rev-vdW-DF2 gives SnHfO$_3$ (space group R$\bar{3}$) (-4.5% equibiaxial strain in (0001), other strain components zero) a directionally averaged hole effective mass (harmonic mean) of 0.471 m_0, a strain energy of 51.40 meV atom⁻¹ and a mean biaxial stress (tension positive) of -11.18 GPa.

GGA-PBE predicts that rock-salt TiN (space group Fm$\bar{3}$m) (+2% biaxial strain parallel to (110)) has a volume of 10 Å3/atom. In experiments on unstrained TiN (Fm-3m), the volume is 9.49 Å³/atom (diffraction).

EAM (force field) gives CoPd$_2$Ni (space group Cm) a G$_{Hill}$ of 51.71 GPa, a polycrystalline Young's modulus (Hill) of 141.1 GPa, a Poisson's ratio (Voigt–Reuss–Hill average) of 0.364, a longitudinal sound velocity v$_l$ (polycrystalline) of 4.817 km s⁻¹, an isotropic aggregate V$_S$ of 2.225 km s⁻¹ and a Θ$_D$ (elastic) of 316.3 K.

GW (G0W0 from PBEsol) predicts that ScBN$_2$ (space group P3m1) has a theoretical lowest direct bandgap of 3.658 eV.

HSE gives cubic SrTiO$_3$ (space group Pm$\bar{3}$m) (in the BaTiO$_3$ lattice) a theoretical lowest direct bandgap of 3.476 eV. In the lab, unstrained SrTiO3 (perovskite, Pm-3m) shows a smallest direct gap of 3.75 eV (ellipsometry).

GGA-PBEsol predicts that YScIn$_2$N$_4$ (space group Pmmm) (ε_[001] = +2%, uniaxial) has a strain energy of 4.405 meV atom⁻¹ and a uniaxial tensile stress (negative in compression) of 5.682 GPa.

GGA-PBEsol predicts that In$_2$AlP$_3$ (space group P3m1) (-1% biaxial strain parallel to (11$\bar{2}$0)) has a theoretical bandgap of 1.0 eV.

SevenNet-l3i5 (machine-learned potential) gives hexagonal close-packed Li a volume of 20 Å3/atom. In experiments on Li (P63/mmc), the volume is 21.34 Å³/atom (78 K, diffraction).

GGA-PBEsol predicts that ordered Mg$_{0.25}$Cd$_{0.75}$S$_{0.5}$Se$_{0.5}$ (space group Amm2) (+1.2% biaxial strain parallel to (010)) has a directionally averaged hole effective mass (harmonic mean) of 0.289 m_0, a strain energy of 1.738 meV atom⁻¹ and a mean biaxial stress (tension positive) of 1.002 GPa.

GGA-PBEsol gives Ni$_3$Pt (space group R$\bar{3}$m) (in the Ni$_3$Fe lattice) a magnetization M of 0.5 μ_B/atom. In the lab, unstrained Ni0.75Pt0.25 (alloy) shows a saturation moment per atom of 0.44 μB.

GGA-PBEsol gives CoPt2NiSi4 (space group Pm) a volume of 13 Å3/atom.

GGA-PBE gives xenotime-type LaPO$_4$ a softest optical mode frequency at q = 0 (negative if unstable) of 110.7 cm⁻¹.